First-principles data

When face-centered cubic iridium is calculated with PBEsol, the DOS within ~0.2 eV of E$_F$ is 0.895 states/eV per atom, the Fermi-surface average of v$_F$ is 8.023 10⁵ m/s, the direction-averaged Drude plasma frequency is 10.76 eV and the ρ$_{0λ}$ averaged over transport directions is 3.668 10⁻¹⁶ Ω m². In the lab, Ir (Fm-3m) shows a product of resistivity and mean free path of 3.8 10⁻¹⁶ Ω m² (film, 295 K, by Fuchs' model, Fuchs-Sondheimer fit of resistivity against thickness).

When Ge$_2$SrZn$_2$ (No. 139) (cell parameters taken from SrNi$_2$Ge$_2$) is calculated with r2SCAN, the DOS within ~0.2 eV of E$_F$ is 0.213 states/eV per atom.

We ran r2SCAN on MoRu (No. 166) (cell parameters taken from RuRh) and found that its DOS within ~0.2 eV of E$_F$ is 0.901 states/eV per atom, its Fermi-surface average of v$_F$ is 6.352 10⁵ m/s, its direction-averaged Drude plasma frequency is 9.400 eV, its ab-plane unscreened plasma frequency is 9.970 eV, its bare c-axis plasma frequency ω$_p$,c is 8.143 eV and its ρ$_{0λ}$ averaged over transport directions is 4.413 10⁻¹⁶ Ω m².

We ran WC on face-centered cubic lanthanum (+2% (001) biaxial strain) and found that its DOS within ~0.2 eV of E$_F$ is 1.825 states/eV per atom and its Fermi-surface average of v$_F$ is 4.479 10⁵ m/s.

We ran PBE on Ga$_2$Ti (No. 139) (cell parameters taken from TiAl$_2$) and found that its DOS within ~0.2 eV of E$_F$ is 0.503 states/eV per atom and its Fermi-surface average of v$_F$ is 4.480 10⁵ m/s.

We ran PBEsol on D022 vanadium trialuminide (No. 139) (+1% (001) biaxial strain) (remark: doubtful) and found that its DOS within ~0.2 eV of E$_F$ is 0.213 states/eV per atom.

We ran PW91 on PdSiV (No. 129) and found that its DOS within ~0.2 eV of E$_F$ is 0.991 states/eV per atom.

When rock salt hafnium mononitride (No. 225) is calculated with r2SCAN, the DOS within ~0.2 eV of E$_F$ is 0.298 states/eV per atom, the Fermi-surface average of v$_F$ is 11.16 10⁵ m/s, the direction-averaged Drude plasma frequency is 9.350 eV and the ρ$_{0λ}$ averaged over transport directions is 6.581 10⁻¹⁶ Ω m². In experiments on HfN (Fm-3m), the plasma energy is 8.01 eV (film, 295 K, Drude-Lorentz fit to published optical spectra).

We ran r2SCAN on CuPdSbSn (No. 156) (cell parameters taken from PdAuSnSb) and found that its DOS within ~0.2 eV of E$_F$ is 0.402 states/eV per atom, its Fermi-surface average of v$_F$ is 8.716 10⁵ m/s, its direction-averaged Drude plasma frequency is 6.474 eV, its ab-plane unscreened plasma frequency is 6.894 eV, its bare c-axis plasma frequency ω$_p$,c is 5.541 eV and its ρ$_{0λ}$ averaged over transport directions is 11.22 10⁻¹⁶ Ω m².

We ran PBE+rVV10L on tin antimonide (No. 225) (cell parameters taken from SnAs) (remark: doubtful) and found that its DOS within ~0.2 eV of E$_F$ is 0.344 states/eV per atom.

When rock-salt ZrB (Fm-3m) is calculated with PBEsol, the DOS within ~0.2 eV of E$_F$ is 0.577 states/eV per atom, the Fermi-surface average of v$_F$ is 6.470 10⁵ m/s, the direction-averaged Drude plasma frequency is 6.797 eV and the ρ$_{0λ}$ averaged over transport directions is 7.183 10⁻¹⁶ Ω m².

When ZrTiC (R3m) is calculated with revPBE, the DOS within ~0.2 eV of E$_F$ is 0.535 states/eV per atom and the Fermi-surface average of v$_F$ is 3.283 10⁵ m/s.

When ordered AlAs$_{0.5}$P$_{0.5}$ (No. 166) is calculated with PBEsol, the DOS within ~0.2 eV of E$_F$ is 0.319 states/eV per atom, the Fermi-surface average of v$_F$ is 7.173 10⁵ m/s, the G$_H$ is 49.40 GPa, the Young's modulus (Voigt–Reuss–Hill average) is 126.9 GPa, the c$_{11}$ is 162.0 GPa and the c$_{12}$ is 62.97 GPa.

We ran r2SCAN on WNbMo2 (Fm-3m) (on the lattice of TaNbMo2) (remark: doubtful) and found that its DOS within ~0.2 eV of E$_F$ is 0.450 states/eV per atom.

We ran PBEsol on AuCu3-type In$_3$Y (cell parameters taken from YSn$_3$) (remark: doubtful) and found that its DOS within ~0.2 eV of E$_F$ is 0.462 states/eV per atom.

We ran PBEsol on kotulskite (palladium monotelluride) (-1.5% (0001) biaxial strain) and found that its DOS within ~0.2 eV of E$_F$ is 0.496 states/eV per atom, its Fermi-surface average of v$_F$ is 5.841 10⁵ m/s, its direction-averaged Drude plasma frequency is 5.762 eV, its ab-plane unscreened plasma frequency is 5.190 eV, its bare c-axis plasma frequency ω$_p$,c is 6.763 eV and its ρ$_{0λ}$ averaged over transport directions is 9.893 10⁻¹⁶ Ω m².

We ran r2SCAN on SrSi (Cmcm) and found that its DOS within ~0.2 eV of E$_F$ is 0.296 states/eV per atom, its Fermi-surface average of v$_F$ is 3.669 10⁵ m/s, its direction-averaged Drude plasma frequency is 2.239 eV and its ρ$_{0λ}$ averaged over transport directions is 47.12 10⁻¹⁶ Ω m².

When AgAl (P213) is calculated with r2SCAN, the DOS within ~0.2 eV of E$_F$ is 0.234 states/eV per atom.

We ran LDA on CMoSiW (No. 156) and found that its DOS within ~0.2 eV of E$_F$ is 0.344 states/eV per atom and its Fermi-surface average of v$_F$ is 4.494 10⁵ m/s.

We ran PBEsol on NbW (No. 67) and found that its DOS within ~0.2 eV of E$_F$ is 0.614 states/eV per atom, its Fermi-surface average of v$_F$ is 6.335 10⁵ m/s, its direction-averaged Drude plasma frequency is 7.235 eV and its ρ$_{0λ}$ averaged over transport directions is 7.375 10⁻¹⁶ Ω m².

When B2 TiRu (Pm-3m) is calculated with PBE+SOC, the DOS within ~0.2 eV of E$_F$ is 0.272 states/eV per atom.

When bcc tantalum metal is calculated with LDA, the DOS within ~0.2 eV of E$_F$ is 1.283 states/eV per atom and the Fermi-surface average of v$_F$ is 6.302 10⁵ m/s.

When hcp Zn (P63/mmc) (+3% biaxial strain in the (11-20) plane) is calculated with PW91, the DOS within ~0.2 eV of E$_F$ is 0.217 states/eV per atom, the Fermi-surface average of v$_F$ is 13.54 10⁵ m/s, the direction-averaged Drude plasma frequency is 9.060 eV and the ρ$_{0λ}$ averaged over transport directions is 9.175 10⁻¹⁶ Ω m². Experimentally, unstrained Zn (P63/mmc) has a plasma energy of 10.01 eV.

We ran PBEsol on Na (Im-3m) and found that its DOS within ~0.2 eV of E$_F$ is 0.460 states/eV per atom, its Fermi-surface average of v$_F$ is 10.64 10⁵ m/s, its G$_H$ is 2.80 GPa, its Young's modulus (Voigt–Reuss–Hill average) is 7.51 GPa, its c$_{11}$ is 8.76 GPa and its c$_{12}$ is 7.33 GPa. Measurements on it find a shear modulus of 2.53 GPa, a Young's modulus of 6.8 GPa (bcc), a C11 of 7.41 GPa (300 K) and a C12 of 6.22 GPa (cubic, single crystal, 299 K).